Calculated properties

Task: estimate the DFT (r2SCAN) result for ordered MgIn0.5Ga0.5 (#47).
Answer: solar-weighted absorptance of a planar surface 17 %, Q_LSP (−ε′/ε″) at 250 nm 3.73, reflectance at 250 nm 84 % and luminous transmittance in daylight (10 nm film) 13 %

Q: What does DFT (r2SCAN) give for KBaNiGa (#63)?
A: The crystal density is 3.20 g/cc, the formation energy with respect to competing phases is 32 meV/atom, the cohesive energy per atom is 2.84 eV/atom and the density of states at the Fermi energy is 0.69 per eV per atom.

Q: What does r2SCAN+D4 give for scandium oxide bromide (ScOBr) (#59)?
A: The average volume per atom is 20.4 Å³/atom.
Experimentally, it has a volume of 20.36 Å³/atom (293 K, diffraction).

Task: estimate the DFT (PBEsol) result for BaMgAl2Si (#107).
Answer: minimum eigenvalue of the electron-phonon resistivity tensor ρ_e-ph at 300 K 45.48 uOhm cm, electrical resistivity anisotropy ratio (max/min) 4.04, phonon-limited electrical resistivity at 77 K from the Ziman formula 10.39 uOhm cm, temperature coefficient of resistivity (TCR) due to electron-phonon scattering at 300 K 0.362 % per K, Drude transport lifetime τ_tr at T = 300 K 12.6 fs and Drude plasma frequency ω_p from PBEsol 2.53 eV

Task: estimate the DFT (r2SCAN) result for lithium tellurate (Li2TeO4) (#12).
Answer: average volume per atom 11.1 Å³/atom
When Li2TeO4 (P4122) is measured, the volume is 10.82 Å³/atom (diffraction).

Task: estimate the DFT (PBE) result for Y2MgGe2 (#127).
Answer: crystal density 5.12 g/cc, formation energy with respect to competing phases -45 meV/atom, cohesive energy per atom 4.27 eV/atom and density of states at the Fermi energy 0.30 per eV per atom

Task: estimate the r2SCAN+U result for Mn2FeSbO6 (R3).
Answer: ΔH_f -1.87 eV/atom

Task: estimate the DFT (r2SCAN) result for Mn2Fe2BeB4 (#71).
Answer: net magnetic moment μ 0.00 μ_B/atom

Q: What does DFT (r2SCAN) give for NaGaO2 (I-42d)?
A: The static k value is 7.1.

Q: What does r2SCAN, of the electrons alone give for sulvanite-type copper vanadium telluride?
A: The refractive index n is 3.180 and the optical birefringence is 0.000.

Q: What does vdW-DF-cx give for bismuth orthotantalate (BiTaO4) (#15)?
A: The average volume per atom is 13.9 Å³/atom.
Experimentally, BiTaO4 (Pnna) has a volume of 13.72 Å³/atom (diffraction).

Q: What does DFT (r2SCAN) give for CaInGa (#186)?
A: The spectral bandwidth of optical hyperbolicity is 0.00 eV, the C* is 5, the L* is 87, the CIE a* is -2, the b* (yellowness/blueness) is 4 and the lowest principal plasma energy is 1.34 eV.

Task: estimate the r2SCAN+rVV10 result for Cd7Se6Cl2 (P-4m2).
Answer: effective hole mass m_h* along the direction of largest mass 49.44 m_e, energy separation between the highest and second-highest valence bands at the VBM k-point 0.00 eV, closest approach in energy of the next band to the lowest conduction band in the vicinity of the CBM 0.92 eV, minimum energy spacing between the highest and second-highest valence bands near the band edge 0.00 eV and average in-plane electron effective mass 0.13 m_e

Task: estimate the r2SCAN+rVV10 result for Bi3IBr (#12).
Answer: theoretical energy gap 0.71 eV

Q: What does DFT (r2SCAN) give for Mg2Ir5CuB2 (#127)?
A: The solar-weighted absorptance of a planar surface is 41 %, the Q_LSP (−ε′/ε″) at 300 nm is 0.00, the reflectance at 300 nm is 44 %, the luminous transmittance in daylight (10 nm film) is 32 %, the polarization contrast in reflectance at 300 nm is 2 points and the intermediate principal plasma energy normalized to the largest is 0.38.

Task: estimate the optB86b-vdW result for HfTaTe (#129).
Answer: net magnetic moment μ 0.00 μ_B/atom